Computed values

Q: What does MEAM (force field) give for PtCu₆ in R-3m, No. 166 (at 5 gigapascals)?
A: The atomic volume is 12.2 Å3/atom.

Q: What does MACE-MPA-0+D3(BJ) (machine-learned potential) give for SnSiO₄ in F-43m, No. 216?
A: The polycrystalline P-wave velocity is 7.284 km/s, the polycrystalline transverse sound velocity is 3.105 km/s and the elastic-constant Debye temperature TD is 368.6 K.

Q: What does r2SCAN meta-GGA give for NaHgCrF6 in P42nm?
A: The net magnetization is 0.33 μ_B/atom.

Task: estimate the PET-MAD-S 1.6 (machine-learned potential) result for SnGe in P6₃/mmc, No. 194.
Answer: compression modulus 55 GPa

Task: estimate the SevenNet-l3i5+D3(BJ) (machine-learned potential) result for SnGeSi₂O₈ in Cmm2, No. 35 (uniaxially strained by -3% along [100], zero transverse strain).
Answer: ΔE vs. the undeformed cell 13.93 meV atom⁻¹ and stress along the uniaxial loading direction (positive for tension) -16.48 GPa

Task: estimate the GW (G0W0@PBE) result for AgAsO₃ in R3m, No. 160.
Answer: computed band-gap energy 1.53 eV

Task: estimate the HSE06@PBE result for rubidium aluminate in Fd-3m, No. 227 (-1.6% equibiaxial strain in (111)).
Answer: computed band-gap energy 5.10 eV

Task: estimate the Stillinger-Weber (force field) result for CdHg4STe4 in Imm2.
Answer: frequency of the lowest Γ-point optical mode (negative values denote imaginary frequencies) 35.02 1/cm

Q: What does PET-OMAD-S (machine-learned potential) give for HfZrSe₄ in P-4m2, No. 115 (at 1 gigapascals)?
A: The frequency of the lowest Γ-point optical mode (negative values denote imaginary frequencies) is -48.18 1/cm.

Task: estimate the DFT (PBE) result for ZrCu2Hg in Fm-3m.
Answer: compression modulus 122 GPa

Q: What does PBEsol+U give for ZrSi2O6 in C222 (on the lattice of GeSi2O6)?
A: The computed band-gap energy is 4.29 eV.

Task: estimate the MACE-MPA-0 (machine-learned potential) result for SiGe in P-6m2, No. 187 (+1.6% equibiaxial strain in (0001)).
Answer: ΔE vs. the undeformed cell 6.055 meV atom⁻¹ and mean in-plane stress (negative in compression) 2.684 GPa

Task: estimate the PBE+D3(BJ) result for Ga₃Al₃P₅As in Pmm2, No. 25 (remark: doubtful).
Answer: electron effective mass 0.40 m_0

Q: What does PET-OMAD-S (machine-learned potential) give for monoclinic InGaO3 in C2/m (-1.5% uniaxial strain along [010])?
A: The atomic volume is 12.3 Å3/atom.
In the lab, unstrained InGaO3 (P63/mmc) shows a volume of 11.42 Å³/atom (diffraction).

Q: What does MACE-MPA-0 (machine-learned potential) give for CoNiTi₂O₆ in R3, No. 146 (+0.5% strain applied along the [0001] axis)?
A: The atomic volume is 10.6 Å3/atom.

Q: What does PET-MAD-S 1.6 (machine-learned potential) give for Na2In2S3 in C2/m?
A: The compression modulus is 33 GPa.